Computed values

tetragonal HfO2 (P4_2/nmc); r²SCAN; mean atomic volume 11.1 Å³/atom [expt.: HfO2 (P21/c): volume 11.53 Å³/atom (diffraction)]
trigonal CHfN2Ti2 (P3m1), (0001) biaxial strain, ε = +1.2%; PBEsol; mean atomic volume 10.4 Å³/atom